PBEsol run on BeO in P42/mnm, -1.2% biaxial strain in the (001) plane finished: mean atomic volume = 7.0 Å^3/atom; vs experiment: unstrained BeO (P42/mnm): volume 6.97 Å³/atom (diffraction)
PET-OMat-S (machine-learned potential) run on Ga4AsSb3 in Pmm2 finished: mean atomic volume = 28.4 Å^3/atom
r2SCAN-L run on chalcopyrite BCuS2, +2.25% (100) biaxial strain finished: mean atomic volume = 14.5 Å^3/atom
PBEsol run on Li2BaCaSb2 in P-3m1 finished: mean atomic volume = 27.1 Å^3/atom
r2SCAN run on SnGeSiO6 in P312, -1.5% biaxial strain in the (0001) plane finished: mean atomic volume = 9.4 Å^3/atom
LDA run on tetragonal AuGeIn2Sr in No. 107, ε_[110] = -0.5%, uniaxial finished: mean atomic volume = 23.3 Å^3/atom
HSE06+D3 run on BaSeSO6 in R3, +1.6% biaxial strain in the (0001) plane finished: mean atomic volume = 23.5 Å^3/atom
PBEsol run on orthorhombic ordered Cd0.5Mg0.5S in No. 31 finished: mean atomic volume = 23.6 Å^3/atom
r2SCAN run on monoclinic ordered Cd0.5Hg0.5S in No. 8 finished: mean atomic volume = 25.7 Å^3/atom
PET-OMat-S (machine-learned potential) run on tetragonal Al2As2GaP in No. 119, +2.4% (001) biaxial strain finished: mean atomic volume = 23.2 Å^3/atom
r2SCAN+rVV10 run on MnPbSeTe in Pmn21 (remark: not the ground state) finished: mean atomic volume = 29.8 Å^3/atom
HSE06 run on hexagonal AgY in No. 194 finished: mean atomic volume = 27.3 Å^3/atom; vs experiment: AgY (Pm-3m): volume 23.52 Å³/atom (diffraction)
r2SCAN run on MnP-type WP in Pnma, +2% uniaxial strain along [100] finished: mean atomic volume = 14.7 Å^3/atom; vs experiment: unstrained WP (Pnma): volume 14.39 Å³/atom (diffraction)
PBEsol run on Mg3Zn3S2Se2Te2 in C2 finished: mean atomic volume = 24.9 Å^3/atom
r2SCAN+rVV10 run on orthorhombic AgNiY2 in No. 38 finished: mean atomic volume = 22.0 Å^3/atom
PET-MAD-S 1.6 (machine-learned potential) run on Nb8AlGaGe2 in P422 finished: mean atomic volume = 17.1 Å^3/atom
SevenNet-0 (machine-learned potential) run on TaVSi2P2 in P4mm finished: mean atomic volume = 14.2 Å^3/atom
HSE06 run on chalcopyrite copper gallium ditelluride in No. 122 finished: mean atomic volume = 27.6 Å^3/atom
rev-vdW-DF2 run on tetragonal HfMgSb in No. 129 finished: mean atomic volume = 22.6 Å^3/atom
r2SCAN+SOC run on Hg4Zn3Se2Te5 in R3m finished: mean atomic volume = 30.6 Å^3/atom
r2SCAN+rVV10 run on monoclinic MoO2Sn in No. 12 finished: mean atomic volume = 14.4 Å^3/atom
SG4 run on rhombohedral B4Ni in No. 166 finished: mean atomic volume = 7.2 Å^3/atom
HSE06 run on rhombohedral AlBi2N5Sc2 in No. 160 finished: mean atomic volume = 12.7 Å^3/atom
optB88-vdW run on triclinic As2Cl2Hg3 in No. 2 finished: mean atomic volume = 29.4 Å^3/atom
HSE06 run on hexagonal InSnSr in No. 186 finished: mean atomic volume = 30.3 Å^3/atom
optB88-vdW run on orthorhombic AlB2N3 in No. 44, -1% (010) biaxial strain finished: mean atomic volume = 7.3 Å^3/atom
HSE06 run on tetragonal BaCdIn3 in No. 119 finished: mean atomic volume = 29.6 Å^3/atom
LAK run on Mg6IrPd2 in P-3m1 finished: mean atomic volume = 17.5 Å^3/atom
N12 run on IrIn2 in Fm-3m finished: mean atomic volume = 21.1 Å^3/atom
PET-MAD-S 1.6+D3(BJ) (machine-learned potential) run on CdZnGeSe4 in I-4, +1.2% uniaxial strain along [100] finished: mean atomic volume = 25.1 Å^3/atom
PBEsol run on monoclinic yttrium digermanate in No. 12 finished: mean atomic volume = 14.0 Å^3/atom; vs experiment: Y2Ge2O7 (P41212): volume 13.02 Å³/atom (diffraction)
rMS-RPBEl run on tetragonal HfMg3Y2 in No. 123 finished: mean atomic volume = 25.7 Å^3/atom